Simulation summary

crystal & symmetry & system & measured & method & result \\
\hline
monoclinic Pt3NiGeSi3 & Pm & - & - & DFT (PBE) & density of states within about 0.2 eV of the Fermi level 0.275 states/eV per atom \\
cubic BaTiO3 & Pm-3m & - & volume = 13.14 Å³/atom (298 K, diffraction) & r2SCAN meta-GGA & volume 12.7 Å³ per atom \\
tetragonal LaZnSbS & P4/nmm & biaxially strained by -1.5% in the (100) plane & - & r2SCAN meta-GGA & lattice constant c 9.416 Å; density 5.878 g/cm³; mean distance to the nearest neighbour 2.770 Å; shortest distance from S to its first shell of neighbours 2.795 Å; longest distance from S to its first shell of neighbours 2.802 Å; strain normal to the (100) plane 1.771 % \\
L12 Pt3Ga & - & - & Pt3Ga (P4/mbm): volume = 14.76 Å³/atom (diffraction) & DFT (PBE) & volume 15.3 Å³ per atom \\